DFT results

In experiments on Li2ZnSnS4 (phase not stated), the band gap is 2.87 eV. HSE06 predicts that Li2ZnSnS4 [Pmn21] has a calculated band gap of 3.02 eV.
HSE06 gives RbBiTe2 [R-3m] a calculated band gap of 1.55 eV.
r²SCAN gives CdVO3 [Pnma] a calculated band gap of 0.92 eV.
DD-RSH-CAM with spin-orbit coupling predicts that orthorhombic AlLaO₄Ra [P2₁2₁2₁, No. 19] has a calculated band gap of 7.12 eV.
In experiments on TiS3 (P21/m), the band gap is 1.3 eV. DD-RSH-CAM gives monoclinic titanium trisulphide [P2₁/m, No. 11] a calculated band gap of 1.18 eV.
r²SCAN gives monoclinic Cd₃GeK₂P₄ [Cm, No. 8] a calculated band gap of 0.00 eV.
HSE06 gives monoclinic CdTe₃Zn₂ [Cc, No. 9] a calculated band gap of 1.94 eV.
HSE06 gives La2Zn2O5 [Cc] a calculated band gap of 4.40 eV.
r²SCAN gives tetragonal LiN₄Ti₄ [I4/m, No. 87] a calculated band gap of 0.00 eV.
Experimentally, GeO2 (P42/mnm) has a band gap of 4.68 eV (rutile). HSE06 gives rutile GeO2 [P42/mnm] a calculated band gap of 3.65 eV.
HSE06+D3 predicts that BiAlS3 [Ama2] has a calculated band gap of 2.60 eV.
Measurements on Sr2NiWO6 (I4/m) find a band gap of 3.3 eV (powder, UV-vis diffuse reflectance). r2SCAN+U+rVV10 gives tetragonal strontium nickel tungstate [I4/m, No. 87] a calculated band gap of 3.46 eV.
HSE06 gives α-lithium alanate [P2₁/c, No. 14] a calculated band gap of 5.74 eV.
r²SCAN gives rhombohedral Co₃Fe₃Si₂ [R3m, No. 160] a calculated band gap of 0.00 eV.
HSE06 gives vacancy-ordered double perovskite rubidium hexabromopalladate(IV) [Fm3̄m, No. 225] a calculated band gap of 1.30 eV.
HSE06 predicts that RbAuSeS2 [C2/c] has a calculated band gap of 2.47 eV.